{"compound": "Pd₂CaGe₂", "space_group": "I4/mmm", "method": "r2SCAN", "V/N [A^3/atom]": 18.8}
{"compound": "Cu₄Mg₂S₃Se₃", "space_group": "P3m1", "method": "PBEsol", "V/N [A^3/atom]": 20.1}
{"compound": "Cd₂B₂O₅", "space_group": "P1̄", "method": "PBE", "V/N [A^3/atom]": 12.3, "experiment": "volume = 11.68 Å³/atom (293 K, diffraction)"}
{"compound": "wolframite-type ScTaO4", "space_group": "P2/c", "system": "-4.5% biaxial strain in the (001) plane", "method": "PET-MAD-S 1.6+D3(BJ) (machine-learned potential)", "V/N [A^3/atom]": 10.9}
{"compound": "SnFeMn", "space_group": "P6₃/mmc", "method": "SevenNet-0 (machine-learned potential)", "V/N [A^3/atom]": 15.2}
{"compound": "CdPtSe2", "space_group": "P-3m1", "method": "PBE", "V/N [A^3/atom]": 25.9}
{"compound": "L10 NiFe", "space_group": "P4/mmm", "method": "EAM (force field)", "V/N [A^3/atom]": 11.3, "experiment": "volume = 11.49 Å³/atom (diffraction)"}
{"compound": "Pb₂Sn₃Si", "space_group": "P3m1", "method": "LDA", "V/N [A^3/atom]": 31.9}
{"compound": "ZnTa2O6", "space_group": "C2/m", "method": "MS2", "V/N [A^3/atom]": 12.2, "experiment": "ZnTa2O6 (Pbcn): volume = 11.32 Å³/atom (diffraction)"}
{"compound": "Ni₂PtIrSi₄", "space_group": "Pm", "system": "(100) plane strained biaxially by +1%", "method": "PBE", "V/N [A^3/atom]": 13.8}
{"compound": "Si₃Ge₅", "space_group": "Pmm2", "system": "(100) plane strained biaxially by +1.5%", "method": "r2SCAN", "V/N [A^3/atom]": 22.2}
{"compound": "LaNiSi", "space_group": "I41md", "method": "MACE-MPA-0 (machine-learned potential)", "V/N [A^3/atom]": 20.5}
{"compound": "MgGeSi2N4", "space_group": "I-4", "method": "LDA", "V/N [A^3/atom]": 11.2}
{"compound": "Ga₄AsSb₃", "space_group": "Cm", "method": "r2SCAN", "V/N [A^3/atom]": 27.3}
{"compound": "SnTa₃S₆", "space_group": "P6₃/mcm", "system": "(0001) plane strained biaxially by -3%", "method": "CHGNet 0.3.0 (machine-learned potential)", "V/N [A^3/atom]": 20.9}
{"compound": "Hf5CoSn3", "space_group": "P63/mcm", "method": "PET-OMat-S (machine-learned potential)", "V/N [A^3/atom]": 20.6}
{"compound": "LuScTa2Se8", "space_group": "Cm", "system": "+1.5% biaxial strain in the (010) plane", "method": "PBE", "V/N [A^3/atom]": 28.2}
{"compound": "Al₅GaSb₃As₃", "space_group": "Pm", "system": "under uniaxial strain of +1.5% in the [001] direction", "method": "PET-MAD-S 1.6+D3(BJ) (machine-learned potential)", "V/N [A^3/atom]": 25.9}
{"compound": "Hf₂CN", "space_group": "P4/mmm", "method": "PBEsol", "V/N [A^3/atom]": 11.8}
{"compound": "PdCo₂Fe₃", "space_group": "P4/mmm", "method": "PBE", "V/N [A^3/atom]": 12.4}
{"compound": "CoMnAsCl", "space_group": "P3m1", "system": "at a pressure of 4 GPa", "method": "PBEsol", "V/N [A^3/atom]": 14.1}
{"compound": "TaGaLiP₃", "space_group": "Ama2", "method": "PBEsol", "V/N [A^3/atom]": 15.9}
{"compound": "Sr2TiRuO6", "space_group": "P4/mmm", "method": "MACE-MPA-0 (machine-learned potential)", "V/N [A^3/atom]": 12.4}
{"compound": "MoCrBiAgO₈", "space_group": "I4̄", "system": "(110) plane strained biaxially by -2%", "method": "CHGNet 0.3.0 (machine-learned potential)", "V/N [A^3/atom]": 13.3}
{"compound": "TiZrHf₂O₈", "space_group": "P4̄2m", "system": "under uniaxial strain of +0.75% in the [100] direction", "method": "PBEsol", "V/N [A^3/atom]": 10.6}
{"compound": "ZnTe", "space_group": "F4̄3m", "method": "PBE", "V/N [A^3/atom]": 29.5, "experiment": "volume = 28.22 Å³/atom (diffraction)"}
{"compound": "ilmenite-type ZnGeO3", "space_group": "R-3", "method": "PBEsol", "V/N [A^3/atom]": 9.9}
{"compound": "Ba₂N", "space_group": "R3̄m", "method": "PET-OMAD-S (machine-learned potential)", "V/N [A^3/atom]": 34.3, "experiment": "volume = 35.03 Å³/atom (293 K, diffraction)"}
{"compound": "Ni₆Pd₂Ge₇Si", "space_group": "Pm", "system": "(001) plane strained biaxially by -1%", "method": "PBEsol", "V/N [A^3/atom]": 13.5}
{"compound": "SnInCu", "space_group": "Cm", "method": "LDA", "V/N [A^3/atom]": 20.4}
{"compound": "In2GaAlN4", "space_group": "P3m1", "system": "P3m1 order with 10% unlike pairs", "method": "PBEsol", "V/N [A^3/atom]": 13.2}
{"compound": "Pb₂AlIr₃I₂", "space_group": "Imm2", "method": "rev-vdW-DF2", "V/N [A^3/atom]": 24.4}